Simulation summary

Task: estimate the SCAN result for PCoO3 (P4mm) (at 5 GPa).
Answer: computed VBM–CBM gap 0.00 eV

Task: estimate the HSE03 result for AgCuAl2S4 (I-4).
Answer: computed VBM–CBM gap 2.70 eV

Task: estimate the r²SCAN result for Ru3Ir5 (Amm2) (+2.4% biaxial strain in the (001) plane, other dimensions held).
Answer: computed VBM–CBM gap 0.00 eV

Q: What does GGA-PBE give for CoZnTe2 (R3m) (+3% uniaxial strain along [1-100])?
A: The computed VBM–CBM gap is 0.00 eV.

Q: What does LDA give for WReS2Se2 (P-6m2) (-2% uniaxial strain parallel to [1-100])?
A: The computed VBM–CBM gap is 0.00 eV.

Task: estimate the r²SCAN result for Sb2Se3 (P61) (using the In2Se3 cell parameters).
Answer: computed VBM–CBM gap 0.74 eV
As measured, unstrained Sb2Se3 (phase not stated) has a band gap of 1.2 eV (direct, approximate).

Q: What does HSE06@PBE give for CdZnSSe (Pmm2) (at 1.5 GPa)?
A: The computed VBM–CBM gap is 2.01 eV.
As measured, Cd0.5Zn0.5S0.5Se0.5 (wurtzite, P63mc) has a band gap of 2.43 eV (film, 300 K, optical transmission).

Task: estimate the HSE06@PBE result for Li6F5Br (P2/m) (at 2 GPa).
Answer: computed VBM–CBM gap 4.48 eV

Q: What does r²SCAN give for LiNbO3-type MgSiO3 (+1.2% biaxial strain parallel to (0001))?
A: The computed VBM–CBM gap is 5.66 eV.
As measured, unstrained MgSiO3 (enstatite, Pbca) has a band gap of 8.8 eV (300 K, normal-incidence specular reflectance).

Q: What does PBE+rVV10L give for Hf2S3Se (P3m1)?
A: The computed VBM–CBM gap is 0.54 eV.

Task: estimate the HSE06@PBE result for GeSnSi4N8 (P1) (+2.4% uniaxial strain parallel to [100]).
Answer: computed VBM–CBM gap 4.12 eV

Task: estimate the PBE0@PBE result for pyrite-type SnO2 (Pa-3) (+1% biaxial strain parallel to (111)).
Answer: computed VBM–CBM gap 2.38 eV
When SnO2 (P42/mnm) is measured, the band gap is 3.5 eV (n-type electrode).